First-principles data

Formula; Space group; Functional; Energy of formation [eV/atom]; observed
monoclinic MgTa2O6 (magnesium ditantalate); Pc; r2SCAN+U; -3.2; -
tetragonal Sr5Ge3; I4/mcm; r2SCAN; -0.7; -
orthorhombic tin(II) selenide; Pnma; r2SCAN+rVV10; -0.5; formation enthalpy -89.96 kJ/mol
tetragonal Ba2ZnGe2O7; P-42_1m; r2SCAN+U; -2.5; -
CuGaTeS; Cc; r2SCAN; -0.5; -
CaCu3Ti4O12; Im-3; r2SCAN; -2.6; -
tetragonal AgGaSnSe4; I-4; r2SCAN+rVV10; -0.5; -
orthorhombic InWO4; Cmmm; r2SCAN; -2.0; -
monoclinic Cu2CdGeTeS3; Cm; r2SCAN+rVV10; -0.4; -
orthorhombic Sb(TeO3)Cl; Pnma; r2SCAN+rVV10; -1.3; -
Fe4Co5; I4/mmm; r2SCAN; -0.2; -
cubic SrSm2O4 (strontium samarium oxide); Fd-3m; r2SCAN; -3.5; -